DFT results

r2SCAN+rVV10 predicts that CsNa₂Au₃Bi₂ (No. 164) has a magnetic moment per atom of 0.00 Bohr magnetons per atom.

As measured, Ba2CoWO6 (Fm-3m) has a saturation moment per atom of 0.21 μB (in a saturating field, 1.6 K, pulsed-field magnetization). r2SCAN+U gives double perovskite Ba₂CoWO₆ a magnetic moment per atom of 0.00 Bohr magnetons per atom.